O4 Ti1 V1 [No. 65] (-1% axial strain in the [001] direction) was studied in PW91, where its DOS within ~0.2 eV of E_F equals 0.456 states/eV per atom, its spin polarization around the Fermi energy equals 93.49 % and its largest atomic spin magnetic moment equals 0.908 μB.
Within revPBE, a 2D sheet of Sc2 Sn1 Te4 is found to have an ionization energy of 4.91 eV.
Within PBE+D3(BJ), Ga1 In2 Se3 [No. 12] (under biaxial strain of -1.5% in the (001) plane) is found to have an atomic volume of 24.9 A^3/atom.
As2 C1 Ca2 Sc2 [No. 187] (+2.4% axial strain in the [0001] direction) was studied in DFT (PBE) (remark: without LO-TO splitting), where its top zone-centre optical mode equals 371 cm-1.
Within DFT (PBEsol), Ba2TiSnO6 [P4/mmm] is found to have a mass density of 6.708 g/cc and an average nearest-neighbor distance of 2.163 Å.
Within DFT (PBEsol), Ge2 N4 Si1 [No. 6] (under biaxial strain of +2% in the (001) plane) is found to have an atomic volume of 12.0 A^3/atom.
Al1 O6 Sc3 [No. 146] was studied in DFT (PBE), where its atomic volume equals 11.1 A^3/atom.
Ca6 O8 Sn1 [No. 225] was studied in CHGNet 0.3.0 (machine-learned potential), where its atomic volume equals 14.8 A^3/atom.
Within DFT-LDA, Nb1 S4 W1 [No. 164] (remark: doubtful) is found to have a DOS within ~0.4 eV of E_F of 0.344 states/eV per atom.
Within PET-MAD-S 1.6 (machine-learned potential), MgZn [P-6m2] (-0.75% biaxial strain in the (0001) plane) (remark: without LO-TO splitting) is found to have a top zone-centre optical mode of 261 cm-1.
Within SevenNet-l3i5 (machine-learned potential), Pt1 Se2 [No. 205] (at a pressure of 3 GPa) is found to have an atomic volume of 20.0 A^3/atom. In experiments on Pt1 Se2 (P-3m1) at ambient pressure, the volume is 20.18 Å³/atom (diffraction).
Within PBE+D3(BJ), ordered HfSe1.25Te0.75 [No. 8] (ordered, space group Cm, 33% unlike pairs) is found to have a DOS within ~0.4 eV of E_F of 0.201 states/eV per atom.
Cs2RbYF6 [Fm-3m] was studied in rev-vdW-DF2, where its computed E_g (direct) equals 6.593 eV.
Within PET-MAD-S 1.6 (machine-learned potential), C1 N1 Nb1 Ta1 [No. 187] (under biaxial strain of +1% in the (0001) plane) is found to have an atomic volume of 11.4 A^3/atom.
Within MACE-MPA-0 (machine-learned potential), Nb1 O5 Ta1 [No. 8] is found to have an atomic volume of 14.5 A^3/atom.
Cd1 Mn1 S1 Se1 [No. 160] was studied in HSEsol, where its largest atomic spin magnetic moment equals 4.404 μB.